Calculations on MoPt2-type VNi2 (ε_biax = -1% in the (100) plane) with DFT-LDA yield a calculated band gap of 0.00 eV.
Calculations on WMoO4 [#65] (uniaxial strain ε = +1.5% along [010]) with DFT (PBE) yield a volume of 11.3 Å³/atom.
With DFT (PBEsol), we obtain for Mg4TeO7 [#216] (ε_biax = -3.6% in the (001) plane) a volume of 12.9 Å³/atom.
Calculations on Hf3Zr2N5 [#166] ([1-100] axis strained by +2%, remaining dimensions unchanged) with DFT (r2SCAN) yield a mean distance to the nearest neighbour of 2.255 Å, a shortest distance from Zr to its first shell of neighbours of 2.322 Å and a longest distance from Zr to its first shell of neighbours of 2.356 Å.
Calculations on NaNbO2S [#123] (at p = 5 GPa) with DFT (PBEsol) yield a calculated smallest direct gap of 0.935 eV.
With hybrid DFT (HSE06), we obtain for h-ScN a calculated band gap of 1.47 eV. Measurements on ScN (Fm-3m) find a band gap of 0.9 eV.
Calculations on MoO2Br2 [#9] with rev-vdW-DF2 yield a shortest distance from Mo to its first shell of neighbours of 1.743 Å and a longest distance from Mo to its first shell of neighbours of 1.765 Å.
With HSE06+D3(BJ)-ATM, we obtain for Zn4S3Se [#6] a calculated smallest direct gap of 2.949 eV.
With HSE06@PBE, we obtain for MgZnCl4 [#10] a calculated smallest direct gap of 5.726 eV.
Calculations on Ba3Ti2SnO9 [Cmmm] (+2% biaxial strain in the (001) plane, other dimensions held) with DFT (PBE) yield a mean in-plane stress, positive in tension of 6.397 GPa.
With SevenNet-l3i5 (machine-learned potential), we obtain for In3AsSb2 [#8] (P1 ordering, 50% unlike pairs) an energy of formation of -0.15 eV/atom.
Calculations on omega-Zr [#191] with DFT (r2SCAN) yield a density of states within about 0.2 eV of the Fermi level of 0.866 states/eV per atom and a mean Fermi velocity of 3.505 10⁵ m/s.
With rSCAN, we obtain for HfTiV2O8 [#21] a volume of 11.7 Å³/atom.
Calculations on SnSiO4 [#187] with DFT (PBEsol) yield a volume of 22.4 Å³/atom.
Calculations on Sc5AlN6 [#12] with DFT (PBE) yield an energy of formation of -1.82 eV/atom.
With DFT-LDA, we obtain for K2Be2AsSb [P-6m2] a hole mass (harmonic mean over directions) of 0.333 m_e.
Calculations on GaS [#187] (ε_biax = +1.5% in the (0001) plane) with PBE+D3(BJ) yield a calculated smallest direct gap of 1.264 eV. Measurements on unstrained GaS (hexagonal layered, P63/mmc) find a smallest direct gap of 3.1 eV.
Calculations on rhombohedral WS2 with revPBE yield a calculated band gap of 0.93 eV. In the lab, it shows an optical gap of 2.07 eV (3R).
Calculations on LiAg [P3m1] (+3% uniaxial strain along [11-20]) with DFT (PBE) yield a lattice constant a of 2.897 Å, a lattice constant c of 9.434 Å, a density of 5.411 g/cm³, a mean distance to the nearest neighbour of 2.759 Å, a shortest distance from Ag to its first shell of neighbours of 2.759 Å and a longest distance from Ag to its first shell of neighbours of 3.022 Å. Experimentally, unstrained LiAg (CsCl type, Pm-3m) has a density of 5.99 g/cm³.
With vdW-DF2, we obtain for HfO2 [#12] (ε_biax = +1.6% in the (100) plane) a volume of 15.6 Å³/atom. In the lab, unstrained HfO2 (P21/c) shows a volume of 11.53 Å³/atom (diffraction).
Calculations on Mg2CdO3 [Immm] with DFT (PBEsol) yield a calculated smallest direct gap of 2.464 eV.
With DFT (PBEsol), we obtain for Mg2LaTaO6 [C2/m] a mean electron mass of 0.56 m_e.
Calculations on CdSnSi2O7 [#5] (ε_biax = -1.5% in the (001) plane) with DFT (PBE) yield a longest distance from Sn to its first shell of neighbours of 2.104 Å and a strain normal to the (001) plane of 1.571 %.
Calculations on Y4InN5 [R-3m] with DFT (PBEsol) yield a density of 6.439 g/cm³, a mean distance to the nearest neighbour of 2.401 Å, a lattice constant a of 3.424 Å, a lattice constant c of 41.17 Å and a mean distance from the Y site to its 6 nearest neighbours of 2.414 Å.
Calculations on Cd2STe [P3m1] (+1% biaxial strain in the (0001) plane) with DFT (r2SCAN) yield a calculated band gap of 0.52 eV.
Calculations on CdNi2SiO6 [P-3m1] with DFT (PBEsol) yield an energy of formation of -1.11 eV/atom.
Calculations on Pt [#225] with DFT (r2SCAN) yield a density of states within about 0.2 eV of the Fermi level of 1.790 states/eV per atom, a mean Fermi velocity of 4.208 10⁵ m/s, a shear modulus (Hill average) of 48.47 GPa, a Young's modulus (Hill average) of 137.1 GPa, an elastic constant C11 of 318.2 GPa and an elastic constant C12 of 239.6 GPa. In the lab, it shows a shear modulus of 64 GPa (fcc), a Young's modulus of 168 GPa (fcc), a C11 of 346.7 GPa (fcc, 298 K) and a C12 of 251 GPa (cubic, single crystal, 298 K).
Calculations on Zn2SnGeO6 [#12] (uniaxial strain ε = +2% along [001]) with HSE06@PBE yield a calculated band gap of 3.21 eV.
Calculations on MoN [#186] with DFT (PBEsol) (remark: without LO-TO splitting) yield a top optical phonon of 718 cm-1.
Calculations on Na3OCl [#221] with PBEsol+D3(BJ) yield a mean electron mass of 0.35 m_e.
With non-SCC DFTB (tight binding), we obtain for SiO2 [Pna21] (+2.4% uniaxial strain along [001]) a volume of 14.2 Å³/atom. When unstrained SiO2 (P3121) is measured, the volume is 12.58 Å³/atom (diffraction).
With DFT (PBEsol), we obtain for MoAg [#65] (uniaxial strain ε = +1.5% along [100]) a density of states within about 0.2 eV of the Fermi level of 0.685 states/eV per atom and a mean Fermi velocity of 5.637 10⁵ m/s.